L12 InLa3 was studied in PET-OMat-S (machine-learned potential), where its incompressibility equals 37 GPa.
ordered CaSe0.75Te0.25 [Cm, no. 8] was studied in MACE-MPA-0+D3(BJ) (machine-learned potential), where its incompressibility equals 32 GPa.
CsCl-type AlIr was studied in PBE, where its incompressibility equals 232 GPa.
Within PBE, MgSe [F-43m] (on the lattice of MgS) is found to have an incompressibility of 81 GPa. Experiment gives MgSe (Fm-3m) a bulk modulus of 62.8 GPa (powder, energy-dispersive X-ray diffraction under pressure).